| formula | space group | method | result | observed |
|---|---|---|---|---|
| thorium osmium boride (ThOs2B2) | Fddd | r²SCAN | electrons per atom (filled shells, Th 6d) 2.5; band centre from the Fermi level (filled shells, Th 6d) -3.30 eV; electrons per atom (filled shells, Th 5f) 0.6; band centre from the Fermi level (filled shells, Th 5f) -2.12 eV; electrons per atom (filled shells, Os 5d) 6.9; band centre from the Fermi level (filled shells, Os 5d) -3.32 eV | - |
| Co3O5F | Pmn21 | r²SCAN+U | resistivity times mean free path along worst axis 178 ×10⁻¹⁶ Ω m²; spin polarisation of current -100 % | - |
| intermetallic Ti2Pt2Cu | P4/mbm | r²SCAN | plasma frequency 3.63 eV; rms Fermi velocity 3.59 ×10⁵ m/s; resistivity times mean free path 14.9 ×10⁻¹⁶ Ω m²; lowest plasma frequency 3.04 eV; highest plasma frequency 4.58 eV; resistivity times mean free path along best axis 9.56 ×10⁻¹⁶ Ω m² | - |
| thallium titanium bromide (TlTi2Br6) | C2/m | r²SCAN+U+rVV10 | other spins edge below the valence band top 1.57 eV; other spins edge above the conduction band bottom 1.56 eV | - |
| CaNiPdSi2 | I-4m2 | r²SCAN | permittivity at 633 nm (ε1) -4.7; permittivity at 633 nm (ε2) 8.8 | - |
| C10H7Br3N2O | P-1 | r²SCAN+rVV10 | mean Bader charge (C) 0.20 e; mean Bader charge (H) 0.12 e; mean Bader charge (O) -0.55 e; mean Bader charge (N) -0.92 e; mean Bader charge (Br) -0.13 e | - |
| Y8As4PS3 | R-3m | r²SCAN | elastic constant (C11) 164 GPa; elastic constant (C12) 43.2 GPa; elastic constant (C13) 57.6 GPa; elastic constant (C33) 147 GPa; elastic constant (C44) 75.6 GPa; elastic constant (C14) -20.1 GPa | - |
| intermetallic Mg6InSn5 | Immm | r²SCAN | electrons per atom (filled shells, Sn 5p) 3.3; band centre from the Fermi level (filled shells, Sn 5p) -3.04 eV | - |
| intermetallic V6CoPt | Pm-3 | r²SCAN | sizes of spin moments (with spin-orbit coupling, Co) 0.98 μB; net spin moment (with spin-orbit coupling) 0.79 μB per formula unit | - |
| intermetallic ZrRuPdIn | F-43m | r²SCAN | electrons per atom (filled shells, Zr 4d) 2.8; band centre from the Fermi level (filled shells, Zr 4d) -2.87 eV; electrons per atom (filled shells, Ru 4d) 7.5; band centre from the Fermi level (filled shells, Ru 4d) -2.12 eV; electrons per atom (filled shells, Pd 4d) 9.2; band centre from the Fermi level (filled shells, Pd 4d) -3.94 eV | - |
| Sc4SiC2Sb | P-6m2 | r²SCAN | field gradient Vzz (Si) -9.97 ×10²¹ V/m²; field gradient's asymmetry (Si) 0.00; field gradient Vzz (C) 0.45 ×10²¹ V/m²; field gradient's asymmetry (C) 0.00; field gradient Vzz (Sb) -36.6 ×10²¹ V/m²; field gradient's asymmetry (Sb) 0.00 | - |
| intermetallic ScTaFeRu | P4mm | r²SCAN | electrons per atom (filled shells, Sc 3d) 1.9; band centre from the Fermi level (filled shells, Sc 3d) -2.04 eV; electrons per atom (filled shells, Ta 5d) 3.9; band centre from the Fermi level (filled shells, Ta 5d) -3.05 eV; electrons per atom (filled shells, Fe 3d) 6.9; band centre from the Fermi level (filled shells, Fe 3d) -1.71 eV | - |
| intermetallic LaScSn | P4/nmm | r²SCAN | mean interband ε2 from 800 to 2500 nm 15 | - |
| intermetallic Sc2MgPd | P4/mmm | r²SCAN | elastic constant (C11) 125 GPa; elastic constant (C12) 59.9 GPa; elastic constant (C13) 55.1 GPa; elastic constant (C33) 69.3 GPa; elastic constant (C44) 46.5 GPa; elastic constant (C66) 41.0 GPa | - |
| ScHf2ZnN | P4/mmm | r²SCAN | mean Bader charge (Sc) 1.44 e; mean Bader charge (Hf) 1.15 e; mean Bader charge (Zn) -1.60 e; mean Bader charge (N) -2.14 e | - |
| InPoI | P21/c | r²SCAN+rVV10 | electrons per atom (filled shells, In 5s) 1.2; band centre from the valence band top (filled shells, In 5s) -5.09 eV; electrons per atom (filled shells, In 5p) 1.7; electrons per atom (filled shells, Po 6p) 4.1; band centre from the valence band top (filled shells, Po 6p) -1.86 eV; electrons per atom (filled shells, I 5p) 5.3 | - |
| silver selenide (Ag7Se) | Fm-3m | r²SCAN | volume 17.9 Å³ per atom | - |
| lithium calcium neptunium chloride (Li2CaNpCl8) | P-1 | r²SCAN+rVV10 | site moments (Np) 2.85 μB | - |
| rubidium iodide (RbI3) | Pnma | r²SCAN+rVV10 | energy above hull 0.0 meV/atom; cohesive energy 2.20 eV/atom; density 4.52 g/cm³; formation energy with spin-orbit coupling -0.895 eV/atom | formation enthalpy = -346.4 kJ/mol (298.15 K, National Bureau of Standards evaluation of solid-state cell and decomposition-pressure data) |
| cesium cobalt chloride (Cs3CoCl5) | I4/mcm | r²SCAN+U+rVV10 | electron density of states mass 10 m_e; effective density of conduction states at 300 K 8.3e+20 per cm³; distance to the next conduction band of its spin 0.00 eV; distance to the conduction bottom of the other spin 1.58 eV; hole mass 4.5 m_e; hole density of states mass 4.8 m_e | - |
| calcium gold silicide (CaAu11Si) | C2/m | r²SCAN | permittivity at 633 nm (ε1) -12; permittivity at 633 nm (ε2) 13 | - |
| La2BiSe | R-3m | r²SCAN+rVV10 | mean Bader charge (La) 1.55 e; mean Bader charge (Bi) -1.60 e; mean Bader charge (Se) -1.49 e | - |
| lanthanum yttrium selenide (La2YSe4) | Cmcm | r²SCAN+rVV10 | electrons per atom (filled shells, La 5d) 1.9; electrons per atom (filled shells, La 4f) 0.2; band centre from the Fermi level (filled shells, La 4f) -3.12 eV; electrons per atom (filled shells, Y 4d) 1.7; electrons per atom (filled shells, Se 4p) 4.6; band centre from the Fermi level (filled shells, Se 4p) -4.01 eV | - |
| strontium silver nickel fluoride (SrAg2NiF6) | P21/c | r²SCAN+U shifted to the HSE06 gap | refractive index at long wavelengths 1.60; electronic permittivity 2.57; refractive index at 589 nm 1.62; birefringence at long wavelengths 0.007; birefringence at 589 nm 0.008; Abbe number 56 | - |